| Crystal | Symmetry | System | Theory | Remark | Result | lab value |
|---|---|---|---|---|---|---|
| Ga2IrSc(110) slab | Cmcm | 3.8 Å thin film | GGA-PBEsol | doubtful | density of states N(E) averaged over approximately E_F ± 0.2 eV 0.490 states/eV per atom | - |
| ZnO(100) slab | Pbca | 8.2 Å thin film | HSE06 | - | calculated E_g^dir 2.897 eV | bulk ZnO (P63mc): band gap = 3.4 eV |